Calculated properties

Be$_{3}$LiNaO$_{4}$ (P-6m2) by r2SCAN+rVV10 → mean atomic volume 12.3 Å3/atom
RhLaLi$_{2}$ (Fm-3m) by r2SCANh → mean atomic volume 17.8 Å3/atom
Ca5V4O9 (I4/mmm) by r2SCAN meta-GGA → mean atomic volume 11.9 Å3/atom
Ca2InAl3P4 (P3m1) by r2SCAN meta-GGA → mean atomic volume 22.1 Å3/atom
Li2AlRhO4 (Cm), no spin by r2SCAN+U → mean atomic volume 8.9 Å3/atom
Fe$_{3}$Cu$_{4}$K$_{4}$S$_{8}$ (I222) by r2SCAN meta-GGA → mean atomic volume 20.3 Å3/atom
Sr$_{2}$V$_{3}$O$_{9}$H (P2$_{1}$/m) by r2SCAN+U → mean atomic volume 12.6 Å3/atom; vs lab value: volume 12.64 Å³/atom (293 K, diffraction)
TlKH$_{4}$ (I4$_{1}$/a) by r2SCAN meta-GGA → mean atomic volume 17.2 Å3/atom
U$_{7}$Si$_{2}$As (Aea2) by r2SCAN meta-GGA → mean atomic volume 21.2 Å3/atom
Au$_{3}$EuRb (Imm2) by r2SCAN meta-GGA → mean atomic volume 26.9 Å3/atom
V$_{4}$K$_{2}$O$_{9}$ (I-4) by r2SCAN+U → mean atomic volume 14.6 Å3/atom
Ir$_{2}$SrO$_{6}$ (P2$_{1}$/m) by DFT (PBE) → mean atomic volume 13.7 Å3/atom
La$_{2}$GeI$_{2}$ (R-3m) by optB86b-vdW → mean atomic volume 37.0 Å3/atom; vs lab value: volume 37.51 Å³/atom (diffraction)
HgNi$_{2}$Y$_{2}$ (Cmmm) by r2SCAN meta-GGA → mean atomic volume 19.9 Å3/atom
Th$_{2}$SrRaO$_{6}$ (P2$_{1}$/m) by r2SCAN meta-GGA → mean atomic volume 18.0 Å3/atom
Os$_{2}$PdO$_{6}$ (P4$_{2}$/mnm) by DFT (PBEsol) → mean atomic volume 10.8 Å3/atom
Cs4Na2TlP3 (Fmm2) by r2SCAN meta-GGA → mean atomic volume 37.1 Å3/atom
Cu$_{3}$Ge$_{4}$ReO$_{12}$ (R-3) by r2SCAN meta-GGA → mean atomic volume 9.7 Å3/atom
Cu2FeSnS4 (Pmn21) by r2SCAN meta-GGA → mean atomic volume 19.8 Å3/atom; vs lab value: Cu2FeSnS4 (P-42m): volume 19.84 Å³/atom (diffraction)
In$_{3}$Ba$_{3}$Ge$_{20}$ (Pm-3n) by r2SCAN meta-GGA → mean atomic volume 25.2 Å3/atom
Ba$_{2}$Ge (Pnma) by r2SCAN+rVV10 → mean atomic volume 38.1 Å3/atom; vs lab value: volume 38.42 Å³/atom (diffraction)
ThS$_{2}$O$_{8}$ (I-4m2) by r2SCAN+rVV10 → mean atomic volume 13.4 Å3/atom
K5V12O6F17 (P4/mmm) by r2SCAN+U → mean atomic volume 13.1 Å3/atom
Tb2SeS3 (Cc) by r2SCAN meta-GGA → mean atomic volume 21.2 Å3/atom